DFT results

1. tin molybdenum selenide (SnMoSe4) (space group P2/m, No. 10): rev-vdW-DF2 density 6.250 g/cm³, mean distance to the nearest neighbour 2.582 Å, lattice constant a 5.734 Å, lattice constant b 3.563 Å, lattice constant c 6.908 Å, β of the conventional cell 92.90 °
2. CaMn2PAs (space group I4mm): MACE-MPA-0 (machine-learned potential) (remark: doubtful: it relaxed to a cell whose proportions differ from the given one's by over 8%) elastic constant C44 29.98 GPa, Poisson's ratio (Hill average) 0.283, longitudinal speed of sound in a polycrystal 4.571 km/s, transverse speed of sound in a polycrystal 2.516 km/s, elastic Debye temperature 326.1 K
3. NaLiAs2Se4 (space group Cm, No. 8), +1% uniaxial strain parallel to [010]: HSE06 hybrid DFT theoretical smallest direct gap 0.926 eV
4. scandium gallium aluminum nitride (ScGaAl2N4) (space group P3m1, No. 156), -1.5% (0001) biaxial strain: GW (G0W0 from PBEsol) theoretical band gap 4.35 eV
5. Pt3Al (space group Pm-3m): DFT (PBEsol) lattice constant a 3.870 Å, density 17.55 g/cm³, mean distance to the nearest neighbour 2.736 Å, shortest distance from Al to its first shell of neighbours 2.736 Å, longest distance from Al to its first shell of neighbours 2.736 Å [observed: a = 3.876 Å (Cu3Au type); Pt3Al (phase not stated): density = 17.453 g/cm³ (X-ray)]
6. V3Mn20C6 (space group Fm-3m): DFT (PBE) net magnetic moment 0.50 μB per atom
7. copper aluminum molybdenum selenide (CuAlMo2Se8) (space group P2, No. 3): DFT (PBEsol) density of states within about 0.4 eV of the Fermi level 0.573 states/eV per atom
8. cadmium tin gallium oxide (CdSnGa4O8) (space group F-43m, No. 216): DFT-LDA (remark: doubtful: it includes the strain energy of another functional's geometry) formation energy -1.89 eV per atom
9. BiCl3, sheet, +0.8% uniaxial strain in its plane, at right angles to a shortest lattice vector: revPBE mean electron effective mass 0.84 electron masses
10. PtCuAl4 intermetallic (space group I422, No. 97): MACE-MPA-0 (machine-learned potential) volume 15.6 Å³ per atom
11. lanthanum yttrium scandium oxide (LaYSc2O6) (space group P-3m1, No. 164): mBJ hole mass (harmonic mean over directions) 2.078 m_e
12. Co5Cu3 intermetallic (space group P-6m2, No. 187): PET-OMat-S (machine-learned potential) elastic constant C44 57.82 GPa, Poisson's ratio (Hill average) 0.310, longitudinal speed of sound in a polycrystal 5.418 km/s, transverse speed of sound in a polycrystal 2.844 km/s, elastic Debye temperature 423.3 K
13. wurtzite InP, +3.6% uniaxial strain parallel to [0001]: GW (G0W0 from LDA) theoretical smallest direct gap 0.960 eV [observed: InP (P63mc): band gap = 1.42 eV (nanostructure, 300 K, photoluminescence)]
14. SnSi2O6 (space group C2, No. 5): DFT (PBEsol) density 3.532 g/cm³, mean distance to the nearest neighbour 1.662 Å, lattice constant a 9.196 Å, lattice constant b 4.870 Å, lattice constant c 5.687 Å, β of the conventional cell 90.70 °
15. orthorhombic MgSiO3 perovskite: SevenNet-0 (machine-learned potential) energy relative to the Pbcn structure 212.5 meV/atom
16. Ge2V2Te5 (space group P3m1, No. 156): r2SCAN+rVV10 (remark: doubtful: it includes the strain energy of another functional's geometry) formation energy -0.24 eV per atom